Computed values

| crystal | space group | system | measured | theory | remark | result |
|---|---|---|---|---|---|---|
| WMoSeTe3 | P3m1 | under biaxial strain of -0.75% in the (0001) plane | - | rev-vdW-DF2 | - | energy relative to the unstrained cell 1.506 meV/atom; mean in-plane stress, positive in tension -1.284 GPa |
| WMoSe3Te | P3m1 | - | - | HSE06@PBE | - | computed band gap 1.06 eV |
| hafnium zirconium niobium oxide (HfZrNb2O8) | P2/m | - | - | MACE-MPA-0 (machine-learned potential) | - | volume 10.9 Å³ per atom |
| Na2ZnSiO4 | C2221 | - | - | HSE06@PBE | - | computed band gap 5.08 eV |
| zinc cadmium mercury selenide (ZnCdHgSe3) | P3m1 | - | - | PET-OMat-S (machine-learned potential) | without LO-TO splitting | highest zone-center phonon 203 cm⁻¹ |
| barium iron tantalum oxide (Ba2FeTaO6) | P4/mmm | - | - | revTPSS | not the ground state; doubtful: it includes the strain energy of another functional's geometry | formation energy -2.61 eV per atom |
| Fe-Pt-Co-Ni compound Fe2Pt3CoNi2 | Pmm2 | - | - | SevenNet-0 (machine-learned potential) | - | lowest optical phonon at the zone centre (negative if imaginary) 61.46 cm⁻¹ |
| ordered Cd0.75Hg0.25Se | P-43m | - | - | HSEsol | - | computed band gap 0.98 eV |
| Ge2Si3C3Sn2 | R3m | - | - | DFT-PBEsol | - | formation energy 0.43 eV per atom |
| BaZnSbF | P4/nmm | - | volume = 24.08 Å³/atom (293 K, diffraction) | DFT-PBE | - | volume 24.7 Å³ per atom |
| Y2InGaO6 | R3 | - | - | LAK | doubtful | hole mass (harmonic mean over directions) 2.605 m_e |
| Ba2ZrTiO6 | P4/mmm | started as P4/mmm | - | DFT-r2SCAN | - | lattice constant a 5.785 Å; lattice constant c 4.127 Å; density 6.130 g/cm³; mean distance to the nearest neighbour 2.187 Å; shortest distance from Ti to another atom 1.980 Å |
| Ag-Cu-Sn compound Ag2CuSn | Pmm2 | under biaxial strain of -1% in the (001) plane | - | DFT-PBE | - | computed band gap 0.00 eV |
| tantalum nitride (Ta2N) | P-3m1 | - | - | PET-MAD-S 1.6 (machine-learned potential) | - | volume 13.4 Å³ per atom |
| titanium tantalum niobium carbide (TiTaNbC3) | I4mm | under biaxial strain of +0.8% in the (001) plane | - | DFT-r2SCAN | - | strain normal to the (001) plane -0.326 % |
| titanium tantalum telluride (TiTaTe4) | P-3m1 | -4.5% axial strain in the [11-20] direction | - | DFT (LDA) | - | volume 24.5 Å³ per atom |